{"formula": "WZn6", "sg": "Fm-3m", "case": "neutral Zn-on-W antisite, 28-atom cell", "xc": "GGA-PBEsol", "remark": "doubtful", "density of states N(E) averaged over approximately EF ± 0.4 eV [states/eV per atom]": 0.378}
{"formula": "ZnSiP2", "sg": "C2", "xc": "GGA-PBEsol", "hole effective mass (harmonic mean over directions) [m_0]": 0.267, "isotropic shear modulus μ (Hill approximation) [GPa]": 53.68, "Young's modulus (Voigt–Reuss–Hill average) [GPa]": 135.2, "isotropic Poisson ratio (VRH)": 0.259, "longitudinal wave speed cL in a polycrystal [km/s]": 6.910, "S-wave velocity of the polycrystalline material [km/s]": 3.941, "expt.": "ZnSiP2 (I-42d): hole mass = 0.4 m_e (300 K, Hall effect)"}
{"formula": "Fe2Co3Ni4", "sg": "C2/m", "case": "(001) surface plane, thickness t = 10.5 Å", "xc": "r2SCAN meta-GGA", "mean nearest-neighbor separation [Å]": 2.416, "slab thickness between the outermost nuclei [Å]": 8.956, "shortest interatomic distance [Å]": 2.393}
{"formula": "Mg2Y2Cu", "sg": "Ibam", "xc": "GGA-PBEsol", "formation enthalpy [eV/atom]": -0.10}
{"formula": "Zr2AlFe7Au2", "sg": "P21", "case": "intermediate pair configuration", "xc": "HSE06 hybrid DFT", "remark": "doubtful: it includes the strain energy of another functional's geometry", "pair association energy (negative favors association) [eV]": 0.032}
{"formula": "LiAgAlGaS4", "sg": "I-4", "xc": "GGA-PBEsol", "isotropic shear modulus μ (Hill approximation) [GPa]": 22.00, "Young's modulus (Voigt–Reuss–Hill average) [GPa]": 58.61, "c11 [GPa]": 77.56, "c12 [GPa]": 45.66, "c13 [GPa]": 50.66, "c33 [GPa]": 74.96}
{"formula": "wurtzite-stannite Cu2CdSiS4", "case": "Fe dopant on a Cu site, site fraction 1/8", "xc": "r2SCAN+rVV10", "substitution energy E_sub [eV]": 0.81}
{"formula": "PbHfO3", "sg": "C2/m", "case": "(110) surface plane, thickness t = 3.7 Å", "xc": "r2SCAN meta-GGA", "valence band maximum below the vacuum level [eV]": 5.74}
{"formula": "Zr2Ni2GeSb", "sg": "I-42d", "case": "(110) surface, 6.3 Å film", "xc": "HISS", "calculated Eg [eV]": 0.00}
{"formula": "Ba3IrO6", "sg": "C2/m", "case": "(010) surface plane, thickness t = 9.0 Å", "xc": "r2SCAN meta-GGA", "remark": "not the ground state", "largest local spin magnetic moment μ_spin [μ_B]": 1.342}
{"formula": "Ga4NP2As", "sg": "Cm", "case": "(010) surface plane, thickness t = 3.7 Å", "xc": "DFT-LDA", "remark": "doubtful: it includes the strain energy of another functional's geometry", "surface energy per unit area [J/m2]": 0.66}
{"formula": "Hg3S2F2", "sg": "I213", "case": "neutral F interstitial, 28-atom cell, from the pure elements", "xc": "GGA-PBEsol", "E_f [eV]": -0.17}
{"formula": "K2NaNbO4", "sg": "I-4", "case": "(100) surface plane, thickness t = 8.6 Å", "xc": "GGA-PBEsol", "electron affinity [eV]": 1.27}
{"formula": "CsUCuSe3", "sg": "Cmcm", "case": "neutral Cu-on-U antisite defect, 36 atoms per supercell", "xc": "optPBE-vdW", "density of states N(E) averaged over approximately EF ± 0.4 eV [states/eV per atom]": 0.609, "spin polarization around the Fermi energy [%]": 87.99, "cell spin magnetic moment [μ_B]": 7, "largest local spin magnetic moment μ_spin [μ_B]": 1.866}
{"formula": "HfAgZn", "sg": "P4/nmm", "case": "(100) surface plane, thickness t = 7.8 Å", "xc": "GGA-PBEsol", "surface energy per unit area [J/m2]": 1.72}
{"formula": "FeRh3Al2", "sg": "P4/mmm", "case": "(101) surface plane, thickness t = 5.6 Å", "xc": "r2SCAN meta-GGA", "density of states N(E) averaged over approximately EF ± 0.2 eV [states/eV per atom]": 0.368, "spin polarization around the Fermi energy [%]": -22.36, "largest local spin magnetic moment μ_spin [μ_B]": 3.494}
{"formula": "LiVSi2O6", "sg": "C2/c", "case": "(001) surface plane, thickness t = 4.9 Å", "xc": "HSE06 hybrid DFT", "electron affinity [eV]": 3.89}
{"formula": "HfZrTi2S4Se4", "sg": "C2/m", "xc": "r2SCAN+D3(BJ)", "density of states N(E) averaged over approximately EF ± 0.4 eV [states/eV per atom]": 0.300, "HfTiS2Se2–ZrTiS2Se2 mixing energy (P-3m1 endmembers as reference) [meV per atom]": 0.308}
{"formula": "La6GaSb2", "sg": "P-62m", "xc": "GGA-PBEsol", "B0 [GPa]": 53}
{"formula": "Ir5Al6", "sg": "Immm", "case": "(001) surface plane, thickness t = 6.3 Å", "xc": "r2SCAN+rVV10", "WF [eV]": 4.88}
{"formula": "MnAu2Zn", "case": "thin (110)-oriented layer, ca. 9 Å thick, outermost gold exchanged for platinum", "xc": "GAM", "density of states N(E) averaged over approximately EF ± 0.2 eV [states/eV per atom]": 0.454, "spin polarization around the Fermi energy [%]": -15.05, "largest local spin magnetic moment μ_spin [μ_B]": 4.260}
{"formula": "Mg6InBi5", "sg": "P-1", "xc": "GGA-PBEsol", "unit-cell parameter a [Å]": 6.688, "b-axis length [Å]": 6.721, "c-axis lattice parameter [Å]": 7.812, "density [g/cc]": 6.731, "mean nearest-neighbor separation [Å]": 2.986, "shortest interatomic distance [Å]": 2.964}
{"formula": "GdFeO3-type BiMnO3", "case": "(001) surface plane, thickness t = 5.4 Å", "xc": "HSE06 hybrid DFT", "calculated Eg [eV]": 1.87, "expt.": "bulk BiMnO3 (monoclinic distorted perovskite, C2/c): band gap = 0.9 eV (powder, soft X-ray emission and absorption)"}
{"formula": "Hg2Zn4SSe5", "sg": "Cm", "xc": "PET-OMAD-S (machine-learned potential)", "atomic volume [Å³ per atom]": 23.8}